First-principles data

PrScGe (I4/mmm) by r2SCAN -> cell volume per atom 25 Å3/atom
Rh<sub>2</sub>BeGe (No. 225) by r2SCAN -> cell volume per atom 12 Å3/atom
LaRh2B2 (Fddd) by r2SCAN -> cell volume per atom 15 Å3/atom
HfNb<sub>7</sub>B<sub>8</sub>S<sub>8</sub> (No. 156) by r2SCAN -> cell volume per atom 15 Å3/atom
La<sub>2</sub>Ni<sub>2</sub>Cd (No. 65) by r²SCAN+rVV10 -> cell volume per atom 23 Å3/atom
ScRuH (Pmma) by r2SCAN -> cell volume per atom 12 Å3/atom
NaCa<sub>2</sub>PdH<sub>5</sub> (No. 140) by r2SCAN -> cell volume per atom 13 Å3/atom
CaCl2-type PtO<sub>2</sub> by r2SCAN -> cell volume per atom 11 Å3/atom
colquiriite-type LiSrAlF<sub>6</sub> by r²SCAN+rVV10 -> cell volume per atom 12 Å3/atom
ordered ThSn<sub>0.5</sub>Si<sub>1.5</sub> (No. 44) by r²SCAN+rVV10 -> cell volume per atom 23 Å3/atom
CuAlTe2 (P-42m) by r²SCAN+D4 -> cell volume per atom 27 Å3/atom
NaMgGeSe<sub>3</sub> (No. 162) by r²SCAN+rVV10 -> cell volume per atom 24 Å3/atom
ThCr2Si2-type TlCo2S2 (I4/mmm) by r2SCAN -> cell volume per atom 19 Å3/atom [measured: volume = 18.13 Å³/atom (diffraction)]
Am<sub>2</sub>O<sub>2</sub>(CN<sub>2</sub>) (No. 164) by r2SCAN -> cell volume per atom 15 Å3/atom
ThAl2 (P6/mmm) by r2SCAN -> cell volume per atom 23 Å3/atom [measured: volume = 23.13 Å³/atom (diffraction)]
Hf<sub>2</sub>N<sub>2</sub>Te (No. 139) by r²SCAN+rVV10 -> cell volume per atom 17 Å3/atom
CsKWO<sub>4</sub> (No. 12) by r2SCAN -> cell volume per atom 21 Å3/atom
NbNi<sub>4</sub>Ir (No. 216) by PBE -> cell volume per atom 12 Å3/atom
LiNbTe<sub>2</sub> (No. 194) by r²SCAN+rVV10 -> cell volume per atom 23 Å3/atom
antifluorite Li2S (Fm-3m) by r²SCAN+rVV10 -> cell volume per atom 15 Å3/atom [measured: volume = 15.62 Å³/atom (diffraction)]
K<sub>6</sub>Gd<sub>4</sub>O<sub>9</sub> (No. 10) by r2SCAN -> cell volume per atom 18 Å3/atom
SrSnSe<sub>2</sub> (No. 31) by r2SCAN -> cell volume per atom 30 Å3/atom
K<sub>2</sub>ZrO<sub>2</sub>S (No. 63) by r2SCAN -> cell volume per atom 22 Å3/atom
NaN3 (P4/mbm) by HSE06+D3 -> cell volume per atom 13 Å3/atom